* monoclinic Mg₂ZnCuO₄ [Pm, monoclinic]: MACE-MPA-0 (machine-learned potential) formation energy -1.87 eV/atom
* orthorhombic CdMg₃SeTeS₂ [Pmm2, orthorhombic]: PBEsol formation energy -1.01 eV/atom
* rhombohedral Li₄TaBiV₂O₁₂ [R3, rhombohedral]: PBEsol formation energy -2.14 eV/atom
* orthorhombic K₄Ag₂NbVS₈ [F222, orthorhombic]: SevenNet-l3i5 (machine-learned potential) formation energy -1.00 eV/atom
* orthorhombic HfZrTi₂O₈ [Imm2, orthorhombic]: MACE-MPA-0 (machine-learned potential) formation energy -3.36 eV/atom
* ZnCl2 [Pna21]: SevenNet-l3i5 (machine-learned potential) (remark: doubtful: it relaxed to a cell whose proportions differ from the given one's by over 8%) formation energy -1.19 eV/atom [experiment: formation enthalpy = -415.1 kJ/mol (at 298 K)]
* 1T-PtSe₂: SevenNet-0 (machine-learned potential) (remark: doubtful: it includes the strain energy of another functional's geometry) formation energy -0.36 eV/atom
* GeSb2Te4 [R3m], sheet, 1 layer: optB86b-vdW (remark: doubtful: it includes the strain energy of another functional's geometry) formation energy -0.05 eV/atom
* hexagonal CdS [P6₃mc, hexagonal]: WC formation energy -0.64 eV/atom [experiment: CdS (greenockite, P63mc): formation enthalpy = -161.9 kJ/mol (298.15 K)]
* monoclinic HfTiSe₄ [C2/m, monoclinic], ultrathin sheet, 1 ML: r2SCAN+D3(BJ) formation energy -1.32 eV/atom
* trigonal SiH [P-3m1, trigonal], ultrathin sheet, 1 ML: r2SCAN+rVV10 formation energy 0.08 eV/atom
* B1 PbS: optB86b-vdW (remark: doubtful: it includes the strain energy of another functional's geometry) formation energy -0.69 eV/atom [experiment: formation enthalpy = -98 kJ/mol (rock-salt)]
* Hf3Ta3BC5 [Cm]: r²SCAN (remark: doubtful: it includes the strain energy of another functional's geometry) formation energy -0.92 eV/atom
* orthorhombic YScAl₂N₄ [Cmmm, orthorhombic]: TPSS (remark: doubtful: it includes the strain energy of another functional's geometry) formation energy -1.29 eV/atom
* monoclinic Co₂Al₃ [C2/m, monoclinic]: PBE (remark: doubtful: it includes the strain energy of another functional's geometry) formation energy -0.37 eV/atom
* cubic Rb₈SeS₃ [Pm-3m, cubic]: PET-MAD-S 1.6+D3(BJ) (machine-learned potential) formation energy -1.29 eV/atom
* BeFeCoSi [F-43m]: PBEsol formation energy -0.58 eV/atom
* orthorhombic YThNi₄B₄C₂ [Cmmm, orthorhombic]: r²SCAN formation energy -0.55 eV/atom
* cubic Sn₃PbS₄ [Pm-3m, cubic]: MACE-MPA-0 (machine-learned potential) formation energy -0.44 eV/atom
* trigonal Cu₅ZnS₄Te₂ [P3m1, trigonal]: PBE+D4 (remark: doubtful: it includes the strain energy of another functional's geometry) formation energy -0.24 eV/atom
* trigonal GaCCl [P-3m1, trigonal], ultrathin sheet, 1 ML: optB88-vdW (remark: doubtful: it includes the strain energy of another functional's geometry) formation energy -0.21 eV/atom
* HfSn2SSe5 [Cm]: SevenNet-l3i5+D3(BJ) (machine-learned potential) formation energy -0.73 eV/atom
* SnGeSSe [R3m]: PBEsol (remark: doubtful: it relaxed to a cell whose proportions differ from the given one's by over 8%) formation energy -0.34 eV/atom
* trigonal Cu₅Au₄Zn₃ [P321, trigonal]: PBEsol (remark: doubtful: it includes the strain energy of another functional's geometry) formation energy -0.05 eV/atom